DFT results

GeSi₃ (#156), external pressure of 1 GPa by Tersoff (force field) (remark: without LO-TO splitting) -> highest optical phonon frequency at Γ 525 cm-1; vs experimental value: Si0.75Ge0.25 (diamond-type random alloy, Fd-3m): highest zone-centre phonon 502 cm⁻¹ (film, 300 K, Raman scattering)
In₈P₂As₃Sb₃ (#156) by MACE-MPA-0 (machine-learned potential) (remark: without LO-TO splitting) -> highest optical phonon frequency at Γ 315 cm-1
Au₅Sr (#191) by PBE (remark: without LO-TO splitting) -> highest optical phonon frequency at Γ 166 cm-1
PbSrGe₂O₆ (#123) by PBEsol (remark: without LO-TO splitting) -> highest optical phonon frequency at Γ 677 cm-1